First-principles data

formula; symmetry; case; measured; method; volume [A^3/atom]
Ta; Im-3m; at 3 GPa; Ta (Im-3m) at ambient pressure: volume = 18.06 Å³/atom (diffraction); MACE-MPA-0 (machine-learned potential); 18
In2AlN3; P3m1; -; -; DFT-PBEsol; 14
TaTiCo6; P-6m2; -; -; PET-OMat-S (machine-learned potential); 12
GeSi7; P-4m2; -; -; PET-OMat-S (machine-learned potential); 21